Simulation summary

Ag2TlBiCl6 (space group R3), +1% biaxial strain in the (0001) plane
functional: r²SCAN
mean atomic volume: 28.5 Å³ per atom

HgPbTe2 (space group P-4m2)
functional: PET-OMat-S (machine-learned potential)
mean atomic volume: 42.9 Å³ per atom

tetragonal CaSc₂In₃ (space group P4/mmm, no. 123)
functional: r²SCAN
mean atomic volume: 24.2 Å³ per atom

monoclinic Ca₂Cu₄Te₃Se (space group Cm, no. 8), under an applied pressure of 1.5 GPa
functional: r²SCAN
mean atomic volume: 22.2 Å³ per atom

monoclinic AgCNS (space group C2/c, no. 15), under an applied pressure of 12 GPa
functional: PBEsol
mean atomic volume: 13.4 Å³ per atom
measured: AgCNS (C2/c) at ambient pressure: volume 17.71 Å³/atom (diffraction)

Ca4Co (space group Pm-3m)
functional: LAK
mean atomic volume: 35.1 Å³ per atom

tetragonal manganese aluminum (space group P4/mmm, no. 123), under an applied pressure of 5 GPa
functional: MACE-MPA-0 (machine-learned potential)
mean atomic volume: 12.5 Å³ per atom

orthorhombic PtRhCu₂ (space group Cmmm, no. 65)
functional: HISS
mean atomic volume: 13.2 Å³ per atom

B1 cadmium(II) oxide
functional: PBEsol
mean atomic volume: 13.0 Å³ per atom
measured: volume 12.94 Å³/atom (diffraction)

tetragonal FePtPdNi₅ (space group P4/mmm, no. 123)
functional: PBEsol
mean atomic volume: 11.7 Å³ per atom

AlTe (space group Fm-3m)
functional: PET-OMAD-S (machine-learned potential)
mean atomic volume: 24.1 Å³ per atom

ThSi2-type YSi2 (space group I41/amd)
functional: HISS
mean atomic volume: 18.9 Å³ per atom
measured: YSi2 (P6/mmm): volume 17.53 Å³/atom (diffraction)

rhombohedral Pb₃HgSnTe₅ (space group R3m, no. 160)
functional: PBEsol
mean atomic volume: 31.6 Å³ per atom

W2N (space group Pmmn)
functional: r²SCAN
mean atomic volume: 12.1 Å³ per atom

rhombohedral TeSe₂ (space group R-3m, no. 166), (0001)-plane biaxial strain: +2%
functional: rev-vdW-DF2
mean atomic volume: 28.7 Å³ per atom

tetragonal VPdNi₂Ge₂ (space group P4mm, no. 99)
functional: PBEsol
mean atomic volume: 13.1 Å³ per atom